{"compound": "FeB-type titanium monosilicide", "method": "DFT-r2SCAN", "density of states within about 0.2 eV of the Fermi energy [states/eV per atom]": 0.275}
{"compound": "Zn2MgO3", "space_group": "I-4m2", "system": "+3% uniaxial strain parallel to [001]", "method": "PBEsol on HSE06 bands with spin–orbit coupling", "300 K electron mobility averaged over x, y and z [cm² V⁻¹ s⁻¹]": 211.5, "electron mobility μ_e in the loading direction at T = 300 K [cm² V⁻¹ s⁻¹]": 213.6, "electron mobility μ_e at 300 K averaged over directions normal to the stress axis [cm² V⁻¹ s⁻¹]": 210.5}
{"compound": "antifluorite Li2Te", "space_group": "Fm-3m", "method": "PET-MAD-S 1.6 (machine-learned potential)", "V/N [Å³/atom]": 22.8, "measured": "volume = 22.93 Å³/atom (diffraction)"}
{"compound": "GaAl2N3", "space_group": "Immm", "method": "DFT-PBEsol", "formation energy [eV/atom]": -0.99}
{"compound": "zinc-blende InAs", "space_group": "F-43m", "system": "at 4.5 GPa", "method": "DFT (LDA)", "V/N [Å³/atom]": 25.9, "measured": "InAs (F-43m) at ambient pressure: volume = 27.79 Å³/atom (diffraction)"}
{"compound": "B2AsSb", "space_group": "R3m", "system": "under 4 GPa", "method": "DFT-PBE", "electron effective mass [m₀]": 0.30}
{"compound": "VHf2N3", "space_group": "I4/mmm", "method": "DFT-PBE", "density of states within about 0.2 eV of the Fermi energy [states/eV per atom]": 0.449, "spin polarization near the Fermi level [%]": 23.92, "largest local spin magnetic moment μ_spin [μ_B]": 1.191}
{"compound": "B2 PdCu", "space_group": "Pm-3m", "system": "+2% uniaxial strain along [110]", "method": "DFT-r2SCAN", "mean Fermi velocity ⟨v_F⟩ [10⁵ m/s]": 4.180, "intraband plasma frequency ω_p (isotropic average) [eV]": 5.914, "ρ_0λ averaged over transport directions [10⁻¹⁶ Ω m²]": 10.31, "E(ε) − E(0) [meV atom⁻¹]": 2.219, "uniaxial stress σ (positive in tension) [GPa]": 2.704}